Simulation summary

compound & symmetry & functional & thermal expansion at 300 K (a) [ppm/K] & thermal expansion at 300 K (b) [ppm/K] & thermal expansion at 300 K (c) [ppm/K] & experiment \\
\hline
stannite Cu2ZnGeTe4 & - & r2SCAN+rVV10 & 8.8 & 8.8 & 11.1 & - \\
InAlP2 & No. 122 & r2SCAN & 4.6 & 4.6 & 3.6 & - \\
Ta4N5 & No. 87 & r2SCAN & 6.7 & 6.7 & 3.2 & - \\
gallium orthoniobate & No. 12 & r2SCAN & 7.1 & -1.3 & 6.5 & - \\
LaCoAl4 & No. 51 & r2SCAN & 9.9 & 11.1 & 10.8 & - \\
Sc2Se3 & Fddd & r2SCAN & 11.8 & 13.0 & 11.4 & - \\
tungsten digermanide & No. 62 & r2SCAN & 7.9 & 6.0 & 8.0 & - \\
MgZn7O8 & No. 8 & r2SCAN & 2.3 & 4.8 & 3.8 & - \\
corundum-type In2O3 & R-3c & r2SCAN & 5.7 & 5.7 & 7.3 & In2O3 (Ia-3): linear thermal expansion coefficient = 7.2 10⁻⁶/K (300 to 1273 K) \\
D011 nickel trialuminide & - & r2SCAN & 9.9 & 12.0 & 12.1 & - \\
2H-molybdenum(IV) selenide & - & r2SCAN+rVV10 & 7.0 & 7.0 & 7.5 & linear thermal expansion coefficient = 7.2 10⁻⁶/K (in the basal plane, 293 to 1073 K, X-ray diffraction) \\
orthorhombic MgSiN2 & Pna21 & r2SCAN & 2.7 & 6.3 & 2.9 & linear thermal expansion coefficient = 3.82 10⁻⁶/K (polycrystal, 300 K), linear thermal expansion coefficient = 4 10⁻⁶/K (along c, 300 K, neutron powder diffraction) \\
2H-MoS2 & P63/mmc & r2SCAN+rVV10 & 6.1 & 6.1 & 9.9 & linear thermal expansion coefficient = 1.9 10⁻⁶/K (hexagonal, in the basal plane, 300 to 1000 K), linear thermal expansion coefficient = 8.65 10⁻⁶/K (hexagonal, along c, 300 to 1000 K) \\
BaRu2O6 & No. 162 & r2SCAN & 0.5 & 0.5 & 11.4 & - \\
Ag2Al2Se3S & C2 & r2SCAN & -2.0 & 16.0 & 9.6 & - \\
M'-YTaO4 & P2/c & r2SCAN & 4.1 & 15.4 & 4.3 & YTaO4 (C2/c): linear thermal expansion coefficient = 10 10⁻⁶/K (polycrystal, 298 to 1673 K, push-rod dilatometry) \\
paramelaconite (Cu4O3) & - & r2SCAN & 7.8 & 7.8 & -1.5 & - \\
delafossite palladium cobalt oxide & - & r2SCAN+U & 7.0 & 7.0 & 3.9 & - \\
ZrTiAs & No. 139 & r2SCAN & 9.9 & 9.9 & 4.1 & - \\
CaFe2O4-type strontium indium oxide & - & r2SCAN & 12.2 & 8.1 & 7.5 & - \\
Ba3Nb2O7 & No. 139 & r2SCAN & 8.6 & 8.6 & 8.8 & - \\
Ti2Si & No. 140 & r2SCAN & 6.1 & 6.1 & 10.4 & - \\
HgCdTe2 & No. 160 & r2SCAN+rVV10 & 4.0 & 4.0 & 4.4 & - \\
Gd3InO6 & R-3 & r2SCAN & 7.1 & 7.1 & 5.0 & - \\